| Crystal | Symmetry | System | Theory | Average volume per atom [A^3/atom] | observed |
|---|---|---|---|---|---|
| Ge5SiC2 | No. 160 | - | GFN1-xTB (tight binding) | 18.2 | - |
| Ti5VO10 | Amm2 | +3% biaxial strain in the (001) plane | CHGNet 0.3.0 (machine-learned potential) | 12.1 | - |
| CsCl-type HfRu | - | - | PBE | 17.2 | volume 16.77 Å³/atom (diffraction) |
| Sb2Se8I | No. 97 | - | PET-OMat-S (machine-learned potential) | 30.2 | - |
| L12 TiAl3 | Pm-3m | - | PBE | 15.7 | - |
| Ir4Cd intermetallic | No. 166 | -1.5% (0001) biaxial strain | PBEsol | 14.6 | - |
| niobium phosphide (NbP) | No. 109 | -1% (001) biaxial strain | PBE | 15.8 | - |
| In2AlAs2Sb | P3m1 | -2.4% biaxial strain in the (0001) plane | PBE | 28.8 | - |